Formula & Symmetry & System & Functional & Mean atomic volume [Å3/atom] & experimental value \\
\hline
BiSSn & No. 12 & under an applied pressure of 1.5 GPa & r2SCAN+rVV10 & 29 & - \\
O'3-NaNiO2 & No. 12 & - & DFT-r2SCAN & 10 & volume = 9.98 Å³/atom (diffraction) \\
Pb5ZnSTe5 & P3m1 & - & DFT (LDA) & 37 & - \\
FeH4Na2 & No. 69 & spin-parallel state & DFT (LDA) & 9 & - \\
MgPb4S3Se2 & R3m & - & HSE12 & 33 & - \\
In7N2P5 & No. 119 & - & DFT-r2SCAN & 22 & - \\
C10H6S2 & No. 2 & under an applied pressure of 1 GPa & r2SCAN+D3(BJ) & 10 & C10H6S2 (P-1) at ambient pressure: volume = 11.80 Å³/atom (298 K, diffraction) \\
wurtzite HgTe & P63mc & - & DFT-r2SCAN & 36 & HgTe (F-43m): volume = 34.01 Å³/atom (diffraction) \\
Au2CuIn & Fm-3m & - & DFT-PBEsol & 17 & - \\
Ge3Pd2Sc2 & No. 63 & - & DFT-PBEsol & 17 & - \\
chalcopyrite AgAlSe2 & - & uniaxial strain ε = +1% along [001] & WC & 24 & unstrained AgAlSe2 (I-42d): volume = 23.83 Å³/atom (diffraction) \\
monoclinic Pt3Si & - & +0.75% isotropic strain within the (001) plane & CHGNet 0.3.0 (machine-learned potential) & 15 & - \\
As2BaZr & No. 194 & +0.5% isotropic strain within the (10-10) plane & DFT-PBEsol & 26 & - \\
P4Te3 & R-3m & - & r2SCAN+rVV10 & 22 & - \\
Hf4N3 & C2/m & -1% biaxial strain in the (001) plane & DFT-r2SCAN & 13 & - \\
NaSnTe2 & I4/mcm & - & vdW-DF-cx & 31 & - \\
TaCoNiPt & F-43m & - & DFT-PBEsol & 13 & - \\
Ag2SiS2Se & Imm2 & - & PET-OMAD-S (machine-learned potential) & 22 & - \\
ordered Sn0.5Ge0.5O2 & No. 65 & +2.4% isotropic strain within the (100) plane & CHGNet 0.3.0+D3(BJ) (machine-learned potential) & 11 & - \\
HfO6Pb2Ti & No. 225 & - & DFT-r2SCAN & 13 & - \\
C6F4I2 & No. 14 & +1% isotropic strain within the (001) plane & HSE06+D3 & 19 & unstrained C6F4I2 (P21/c): volume = 17.39 Å³/atom (180 K, diffraction) \\
C2H3N & No. 14 & under an applied pressure of 1.5 GPa & PET-OMAD-S+D3(BJ) (machine-learned potential) & 8 & C2H3N (P21/c) at ambient pressure: volume = 9.72 Å³/atom (293 K, diffraction) \\
Fe2PtAl3 & P4/mmm & +1% uniaxial strain along [100] & PET-OMat-S (machine-learned potential) & 13 & - \\
Ge3Se2SnTe2 & No. 99 & - & DFT-HSE06 & 26 & - \\